Calculated properties

r²SCAN+U run on manganese nitrate (Mn(NO3)2) (Pa-3) finished: cell volume per atom = 12.5 Å³ per atom; vs measured: volume 11.85 Å³/atom (diffraction)
r²SCAN run on normal spinel magnesium orthotitanate (Fd-3m), NM calculation finished: cell volume per atom = 10.5 Å³ per atom